ilmenite-type MnNiO$_3$, -2.4% biaxial strain parallel to (11-20); r2SCAN meta-GGA; mean electron mass 2.77 m_e
ordered ZrSi$_{0.5}$Ge$_{0.5}$ (space group Pmn2$_1$), -1% biaxial strain parallel to (001); GGA-PBEsol; lattice constant a 3.785 Å; lattice constant b 6.925 Å; lattice constant c 5.351 Å; density 6.704 g/cm³; mean distance to the nearest neighbour 2.612 Å; shortest distance from Zr to its first shell of neighbours 2.696 Å
antimony selenide (space group C2/m); PBE+D3; energy of formation -0.21 eV/atom; vs experiment: Sb2Se3 (orthorhombic, Pnma): formation enthalpy = -127 kJ/mol
Ga$_2$AlP$_3$ (space group P3m1), constrained to the In$_2$AlP$_3$ lattice; GGA-PBEsol; mean distance to the nearest neighbour 2.484 Å; mean distance from the Ga site to its 4 nearest neighbours 2.487 Å
TlAlPAs (space group P3m1); GGA-PBEsol; density 5.650 g/cm³; mean distance to the nearest neighbour 2.491 Å; lattice constant a 4.099 Å; lattice constant c 6.811 Å; mean distance from the Tl site to its 4 nearest neighbours 2.606 Å
demicheleite-(Br) (BiSBr) (space group Pnma), -1.5% biaxial strain in the (100) plane; PBE+D3; volume 27.6 Å³/atom; vs experiment: unstrained BiSBr (Pnma): volume = 26.00 Å³/atom (diffraction)
ordered PbSe$_{0.5}$Te$_{0.5}$ (space group Pm), +1.5% biaxial strain parallel to (010); GFN1-xTB (tight binding); volume 28.7 Å³/atom
IrCu$_3$Al$_8$ (space group C222), +3% biaxial strain parallel to (010); r2SCAN meta-GGA (remark: doubtful); energy relative to the unstrained cell 16.73 meV/atom
antimony (space group Pm-3m); r2SCAN meta-GGA; mean Fermi velocity 16.62 10⁵ m/s; shear modulus (Hill average) 27.30 GPa; Young's modulus (Hill average) 71.64 GPa; elastic constant C11 153.3 GPa; elastic constant C12 18.72 GPa; elastic constant C44 13.35 GPa; vs experiment: Sb (R-3m): Young's modulus = 77.9 GPa (298 K); Sb (trigonal, R-3m): shear modulus = 20 GPa
WMoS$_3$Se (space group P3m1); PBE+D3(BJ) (remark: doubtful); mean electronic relative permittivity 12.73; long-wavelength refractive index (mean over directions) 3.568
CaHg$_2$ZrS$_4$ (space group Pc); HSE06 hybrid DFT; computed smallest direct gap 1.712 eV
CuTaS3 (space group Pnma), +1.5% biaxial strain in the (001) plane, other dimensions held; MACE-MPA-0 (machine-learned potential); energy relative to the unstrained cell 3.122 meV/atom; mean in-plane stress, positive in tension 1.565 GPa
RuZr$_2$NbN$_4$ (space group Cmmm); r2SCAN meta-GGA (remark: doubtful: it includes the strain energy of another functional's geometry); energy of formation -1.10 eV/atom
SrCaTi2O6 (space group Cmmm), on the lattice of SrCaZr2O6; r²SCAN+D3(BJ)-ATM; computed smallest direct gap 2.127 eV
Ag$_3$Cu$_3$Sn$_2$ (space group Pmm2), +1.5% biaxial strain parallel to (001); GGA-PBEsol; density of states within about 0.2 eV of the Fermi level 0.252 states/eV per atom; mean in-plane stress, positive in tension 1.554 GPa
TiSi (space group Cmmm), +1% uniaxial strain along [010]; GGA-PBE; volume 14.7 Å³/atom
Ge$_2$Si (space group Imma), strained +0.75% in shear between [001] and [100]; HSE06@PBE; computed smallest direct gap 0.961 eV
SnGeSSe (space group Pm), -1.5% biaxial strain parallel to (001); HSE06@PBE; computed smallest direct gap 1.329 eV
ordered Ge$_{0.5}$Sn$_{0.5}$O$_2$ (space group P2$_1$/c), +1.6% biaxial strain parallel to (001); GGA-PBE (remark: without LO-TO splitting); top optical phonon 717 cm-1
SbB$_3$O$_6$ (space group C2); GGA-PBEsol; lowest optical phonon at the zone centre (negative if imaginary) 133.9 cm⁻¹; mean electronic relative permittivity 3.461; long-wavelength refractive index (mean over directions) 1.861
NaKNb$_2$O$_6$ (space group R3); DFT-LDA; volume 12.2 Å³/atom
CrN (space group I4/mmm), +0.75% shear strain between [110] and [001]; PET-OMat-S (machine-learned potential); energy relative to the unstrained cell 0.137 meV/atom; shear stress 0.756 GPa
alpha-quartz germanium dioxide (space group P3$_2$21), +2.4% biaxial strain parallel to (0001); GGA-PBE; energy relative to the unstrained cell 2.807 meV/atom; mean in-plane stress, positive in tension 1.518 GPa
Na2LiSbO4 (space group P-6m2); GGA-PBE; volume 13.5 Å³/atom
GeSi5 (space group I-4m2), -2.25% biaxial strain in the (001) plane; Tersoff (force field); lowest optical phonon at the zone centre (negative if imaginary) 168.3 cm⁻¹
W$_3$Ag$_2$ (space group Fmmm), -1.2% biaxial strain parallel to (100); GGA-PBEsol; lattice constant a 3.206 Å; lattice constant b 4.390 Å; lattice constant c 22.57 Å; density 16.04 g/cm³; mean distance to the nearest neighbour 2.714 Å; shortest distance from Ag to its first shell of neighbours 2.718 Å
Co$_2$Ru$_2$SiGe (space group P-6m2), at 4 GPa; revPBE (remark: doubtful); net moment 0.00 μB/atom
MnFeAs (space group P-62m); r2SCAN meta-GGA; largest spin moment on one atom 3.486 μB; vs experiment: MnFeAs (Cu2Sb type, P4/nmm): ordered moment = 3.6 μB (for Mn, M(II) site, mainly Mn)
In2GaAlAs4 (space group P-4m2); PET-OMat-S+D3(BJ) (machine-learned potential); bulk modulus 62 GPa
HfSn$_2$SiO$_8$ (space group Cmmm), biaxially strained by +3% in the (001) plane, cell otherwise fixed; GGA-PBEsol; lowest optical phonon at the zone centre (negative if imaginary) 105.9 cm⁻¹; mean electronic relative permittivity 4.574; long-wavelength refractive index (mean over directions) 2.139
Co$_5$Cu (space group P-3m1), +1.6% biaxial strain parallel to (0001); GGA-PBE; volume 11.3 Å³/atom
MnFeO$_2$ (space group I4$_1$/amd); AM05; computed band gap 0.00 eV